Simulation summary

r²SCAN+U gives MnZnMg<sub>14</sub>O<sub>16</sub> (P4/mmm, tetragonal) a bulk modulus B<sub>0</sub> of 167 GPa. HSE gives Mg2Cd3TeS4 (Cm) a calculated VBM–CBM gap of 1.81 eV. r²SCAN gives the (010) surface of Sr3As4 (Fdd2) an ionization potential (IP) of 3.50 eV. r²SCAN predicts that CdLiPS<sub>4</sub> (I-4, tetragonal) has a bulk modulus B<sub>0</sub> of 29 GPa. r²SCAN gives the (010) surface of AlSiCN (Pca21) an ionization potential (IP) of 4.88 eV. r²SCAN gives a (311)-oriented surface of PdSc<sub>2</sub> (Fd-3m, cubic) a surface formation energy of 1.50 J m⁻². diffusion Monte Carlo on cohesion (with LDA's fixed nodes, against r²SCAN) predicts that CsBO<sub>2</sub> (R-3c, rhombohedral) has a DMC correction to the cohesive energy of -0.04 eV per atom. HSE06 fit to orders gives VF3 (R-3c) (transition: either) a mean-field magnetic ordering temperature from HSE06 energy mapping of 23 K, a θ<sub>CW</sub> (HSE06, fit to magnetic configurations) of 5 K and a magnon bandwidth from HSE06 energy mapping of 9 meV. r²SCAN gives Ni<sub>12</sub>BaB<sub>6</sub> (R-3m, rhombohedral) a net magnetic moment μ of 0.00 μB per atom. r²SCAN predicts that HfNaSe<sub>2</sub> (P-3m1, trigonal) has a formation energy per atom of -1.45 eV per atom. r²SCAN+U gives Li5Fe4Si6O20 (P1) a rigidity modulus of 29 GPa and a Young's modulus (Y) of 78 GPa. r²SCAN+U gives Nb<sub>2</sub>Ti<sub>5</sub>O<sub>14</sub> (Cmm2, orthorhombic) a largest atom-resolved magnetic moment of 0.64 μB. r²SCAN predicts that the (013) surface of Ta2CoB2 (Immm) has a surface formation energy of 3.48 J m⁻². r²SCAN gives ThMn2Ge2 (I4/mmm) a net magnetic moment μ of 0.00 μB per atom. r²SCAN gives the (131) surface of Pt2HfSi (Cmcm) an E<sub>vac</sub> − E<sub>F</sub> of 4.37 eV. r²SCAN gives a (107)-oriented surface of Ni<sub>3</sub>Co<sub>4</sub> (I4/mmm, tetragonal) a surface formation energy of 2.26 J m⁻². PBEsol+DMFT at 600 K, paramagnetic predicts that TiV2O4 (Cmmm) (double counting: following, bands: pbesol, kelvin: 600) has a maximum single-axis long-lived local moment of the paramagnetic phase from DMFT of 2.89 μB and a maximum DMFT instantaneous local moment √⟨m_z²⟩ of 2.98 μB. r²SCANh gives Ba3Ta4O12 (Im-3m) a net magnetic moment μ of 0.00 μB per atom. AFQMC on cohesion (against r²SCAN) predicts that zinc-blende ZnTe has an AFQMC correction to the cohesive energy of 0.02 eV per atom. r²SCAN gives SnTc<sub>2</sub>Ti<sub>3</sub> (P4/mmm, tetragonal) a crystal density of 7.87 g/cm^3, an E<sub>compound</sub> − E<sub>competing</sub> phases of -2 meV atom⁻¹, a cohesive energy per atom of 5.49 eV per atom and a D(E<sub>F</sub>) of 0.29 per eV per atom. r²SCAN predicts that Al<sub>3</sub>Fe<sub>8</sub> (R-3m, rhombohedral) has a net magnetic moment μ of 1.77 μB per atom. r²SCAN gives Bi<sub>4</sub>Pd<sub>4</sub>Zr<sub>3</sub> (I-42m, tetragonal) a rigidity modulus of 39 GPa and a Young's modulus (Y) of 103 GPa. GGA-PBEsol predicts that NiSr<sub>6</sub> (Pnma, orthorhombic) has a rigidity modulus of 9 GPa and a Young's modulus (Y) of 22 GPa. Experimentally, Mn2Y2O7 (Fd-3m) has a volume of 11.03 Å³/atom (diffraction). HSE gives pyrochlore Mn<sub>2</sub>Y<sub>2</sub>O<sub>7</sub> an average volume per atom of 10.9 A^3/atom. r²SCAN gives Y2PtSi2 (C2/m) a bulk modulus B<sub>0</sub> of 111 GPa. r²SCAN+U+rVV10 gives VSc<sub>3</sub>O<sub>6</sub> (R-3, rhombohedral) a formation energy per atom of -3.59 eV per atom. r²SCAN gives Au<sub>3</sub>PSe<sub>4</sub> (P-3m1, trigonal) (remark: the crystal is unstable) a negative of the reaction energy for O<sub>2</sub> uptake of 6.90 eV per molecule. r²SCAN predicts that chalcopyrite SnBeAs<sub>2</sub> (I-42d, tetragonal) has an electronic part of the relative permittivity at the r²SCAN level of 11.47. HSE gives Mg3MnTe4 (I-42m) a calculated minimum direct energy gap of 3.16 eV and a calculated band gap in the presence of spin-orbit coupling of 3.00 eV. r²SCAN predicts that Ti4GaC3 (P63/mmc) has a formation energy per atom of -0.94 eV per atom. r²SCAN predicts that a (112)-oriented surface of Ga<sub>6</sub>NiCe (P4/mmm, tetragonal) has a surface formation energy of 1.03 J m⁻². PBEsol+DMFT at 600 K with a fixed double counting gives Pd<sub>6</sub>FeMn (P4/mmm, tetragonal) a relative DMFT spectral weight of the magnetic ions at the poorer gap edge (taken as 0 for no gap or a gap set by a wide band) of 0.00 %.